DFT results

HfZr2TiO8 in Amm2 by GGA-PBEsol => mean atomic volume 10.7 Å3/atom
Cu2HgZn in Pmmm by PET-MAD-S 1.6 (machine-learned potential) => mean atomic volume 14.3 Å3/atom
HZO (HfZrO4) in Pmmn, (0 1 0) facet, 7.1 Å thin film by r²SCAN => conduction band minimum below the vacuum level 2.09 eV
YGa3N4 in Pm by GGA-PBE => cell length a 5.359 Å, b-axis lattice constant 3.366 Å, cell length c 5.900 Å, ρ 5.526 g/cm^3, average nearest-neighbor distance 1.987 Å, avg. distance from Y to its 4 NNs 2.213 Å
monoclinic germanium phosphide by r2SCAN+D3(BJ) => mean atomic volume 21.0 Å3/atom; vs expt.: volume 20.75 Å³/atom (90 K, diffraction)
TaNb3PN3 in Pm by PET-OMat-S (machine-learned potential) => polycrystalline shear modulus in the Voigt-Reuss-Hill approximation 156.5 GPa, Young's modulus (Voigt–Reuss–Hill average) 392.2 GPa, Γ-point frequency of the computational cell's topmost phonon branch 530.8 cm⁻¹, mixing energy relative to TaNb3N4 and TaNb3P4 in the Pmm2 structure 214.5 meV per atom, Hill-averaged Poisson ratio 0.253, polycrystalline longitudinal sound velocity 7.266 km s⁻¹
Li2ZnGe(1 1 0) surface in F-43m, 10.8 Å thin film by r²SCAN => calculated band gap 0.00 eV
Ag4WO4 in I4/mmm, (001) surface, 7.3 Å film by HSE06@PBE => valence band maximum below the vacuum level 5.43 eV
lanthanum aluminate (LaAlO3) in I4/mcm, (1 0 0) facet, 5.4 Å thin film by DFT-LDA => valence band maximum below the vacuum level 6.12 eV
Co4Ti3Al in Im-3m by GGA-PBEsol => cell length a 5.817 Å
GeSiN2O in Cm, C incorporated on the N sublattice (C_N) (next to 2 Ge and 1 Si), sublattice concentration 1/12 by HSE06@PBE => calculated highest occupied to lowest unoccupied eigenvalue gap 2.727 eV, total magnetization of the cell 1 μ_B, max. atomic spin moment m_s 0.256 μ_B
SnGe2S3Se3 in P31m by PBE+D3(BJ) => polycrystalline shear modulus in the Voigt-Reuss-Hill approximation 22.28 GPa, Young's modulus (Voigt–Reuss–Hill average) 55.90 GPa, Γ-point frequency of the computational cell's topmost phonon branch 337.5 cm⁻¹, mixing energy relative to GeSSe and SnSSe in the P3m1 structure 12.55 meV per atom, Hill-averaged Poisson ratio 0.255
Sc3BTl in Pm-3m by GGA-PBEsol (remark: doubtful) => density of states within about 0.4 eV of the Fermi energy 0.791 states/eV per atom
Na2Au(1 0 1) surface in I4/mcm, 4.4 Å thin film by GGA-PBEsol => vacuum work function 2.82 eV
Bi2SbTe3 in P3m1, neutral Te-site vacancy (V_Te) (site 4 of 6), periodic cell with 36 atoms by PBE+D3(BJ) => average outward relaxation of the first-neighbor shell around the defect -0.271 Å, maximum host-atom displacement Δr_max 0.284 Å
ZrNbCN in P3m1, (11-20) surface, 6.2 Å film by PET-OMAD-S (machine-learned potential) => surface formation energy 3.00 J m-2
hafnium germanate (HfGeO4) in I41/a, (0 0 1) facet, 5.2 Å thin film by GGA-PBEsol => calculated E_g^dir 3.583 eV
TiSnP2N6 in Imm2 by PET-OMat-S (machine-learned potential) => mean atomic volume 13.6 Å3/atom
RuIr2Si6 in I4/mmm by PET-OMat-S (machine-learned potential) => mean atomic volume 15.6 Å3/atom
Mo2TeS3, free-standing 2D crystal by HSE06@PBE => valence band maximum below the vacuum level 5.47 eV
Mg3H4O5 in P-3m1, neutral H vacancy (site 1 of 2), 48-atom cell by PBE+D3(BJ) => average outward relaxation of the first-neighbor shell around the defect 0.070 Å, maximum host-atom displacement Δr_max 0.363 Å
alpha-quartz silica by r²SCAN (remark: doubtful: it includes the strain energy of another functional's geometry) => formation energy per atom -3.05 eV/atom; vs expt.: formation enthalpy -910.94 kJ/mol, or -3.1471 eV/atom (alpha, 298 K)
pyrochlore lanthanum dititanate by MACE-MPA-0 (machine-learned potential) => mean atomic volume 13.1 Å3/atom; vs expt.: La2Ti2O7 (P21): volume 12.65 Å³/atom (diffraction)
TaNbRu2 in P4/mmm by r²SCAN => mean atomic volume 15.9 Å3/atom
Li3P in P6/mmm by DFT-LDA => orientationally averaged effective hole mass (harmonic average) 0.657 mₑ
SiGe5(1 0 0) surface in I-4m2, d_slab = 8.0 Å, hydrogen termination by r²SCAN => nucleus-to-nucleus film thickness excluding hydrogen atoms 5.929 Å, minimum pair distance r_min (H atoms omitted) 2.388 Å
Na2TaO3 in C2/m, Cd substituting for Na (site 2 of 3), 1 in 12 by GGA-PBEsol => calculated width of the largest electronic gap close to E_F 2.583 eV, calculated highest occupied to lowest unoccupied eigenvalue gap 0.000 eV
hexagonal barium cobaltite by GGA-PBE => net magnetic moment μ 0.20 μB per atom
SnPb3TeSSe2, sheet by HSE06@PBE (remark: doubtful) => conduction band minimum below the vacuum level 2.99 eV
Sn2Pt2Se3S5, sheet by GGA-PBEsol => formation energy per atom -0.40 eV/atom
ScCu3In2O6 in C2/m by MACE-MPA-0 (machine-learned potential) => mean atomic volume 14.0 Å3/atom
Sn2F3I in Cmcm, (110) surface, 12.2 Å film by PBEsol+D3 => valence band maximum below the vacuum level 5.38 eV